Calculated properties

[HSE06 hybrid DFT] Pt4Sb4Ti3 (P-43m): calculated direct band gap = 1.34 eV
[r²SCAN+rVV10] BaHgSiTe4 (I-4): calculated direct band gap = 0.58 eV
[HSE06 hybrid DFT] AuKTe4 (P2/c): calculated direct band gap = 1.12 eV
[DFT (PBEsol)] Se4TaTl3 (I-43m): calculated direct band gap = 2.02 eV
[r²SCAN+U] CrF3Tl (I4/mcm): calculated direct band gap = 1.62 eV
[r2SCAN meta-GGA] CoOSSr (P63mc): calculated direct band gap = 1.44 eV
[r²SCAN+U] K2Fe3O6 (C2/m): calculated direct band gap = 0.60 eV
[HSE06 hybrid DFT] Na5Ag2Cl7 (I4/mmm): calculated direct band gap = 4.69 eV
[HSE06 hybrid DFT] As2BeK4 (R-3m): calculated direct band gap = 1.57 eV
[HSE06 hybrid DFT] CsF6HgIn (Pmmm): calculated direct band gap = 5.04 eV
[HSE06 hybrid DFT] CuPt-type GaInP2: calculated direct band gap = 1.49 eV; vs observed: band gap 1.8 eV (CuPt-ordered, 298 K, spontaneously ordered sample, approximate value)
[r²SCAN+D4] NO3Cl (P212121): calculated direct band gap = 3.60 eV
[r2SCAN meta-GGA] Au4Hf6Pd3Sn7 (R3): calculated direct band gap = 0.89 eV
[HSE06 hybrid DFT] As5Cs3O9 (P31m): calculated direct band gap = 4.51 eV
[HSE06 hybrid DFT] HfO2 (Pnma): calculated direct band gap = 5.76 eV; vs observed: HfO2 (phase not stated): smallest direct gap 5.9 eV
[r2SCAN meta-GGA] orthorhombic NaO3Ta (Pnma): calculated direct band gap = 3.23 eV; vs observed: band gap 3.91 eV
[r²SCANh] BaCl6CsY (P-6): calculated direct band gap = 5.37 eV, ρ = 3.81 g cm⁻³
[HSE06 hybrid DFT] CuLuSe2 (I-42d): calculated direct band gap = 2.65 eV
[HSE06 hybrid DFT] Ta5O8Cl7 (Cmmm): calculated direct band gap = 1.88 eV
[r2SCAN meta-GGA] CaLiO4V (Imma): calculated direct band gap = 3.74 eV
[HSE06 hybrid DFT] Mg3PdSb4Y2 (P-3m1): calculated direct band gap = 0.50 eV
[HSE06 hybrid DFT] AgAsO6Te (P312): calculated direct band gap = 2.79 eV
[HSE06 hybrid DFT] BAsTe3 (R3c): calculated direct band gap = 1.59 eV
[r²SCAN+U] LiNiO2 (Pna21): calculated direct band gap = 1.90 eV; vs observed: LiNiO2 (R-3m): band gap 0.4 eV (powder)
[r²SCANh] monoclinic O2Zr (P21/c): calculated direct band gap = 5.09 eV, ρ = 5.82 g cm⁻³, ΔE vs. competing phases = -370 meV per atom; vs observed: smallest direct gap 5.3 eV (monoclinic, electron energy loss spectroscopy), density 5.7 g/cm³ (monoclinic, given as specific gravity)
[HSEsol] Al4As5B (I-4): calculated direct band gap = 2.29 eV, ρ = 4.01 g cm⁻³, ΔE vs. competing phases = 77 meV per atom
[HSE06 hybrid DFT] Br5Cs3Hg (Pnma): calculated direct band gap = 3.38 eV
[HSE06 hybrid DFT] F6InNb (R-3): calculated direct band gap = 3.89 eV
[HSE06 hybrid DFT] CsPaS3 (P63/mmc): calculated direct band gap = 2.22 eV
[HSE06 hybrid DFT] Cl3ITh (I212121): calculated direct band gap = 4.00 eV
[HSE06 hybrid DFT] CsHgF (P4/nmm): calculated direct band gap = 2.43 eV
[HSE06 hybrid DFT] Lu2AuO2Br3 (P-1): calculated direct band gap = 3.92 eV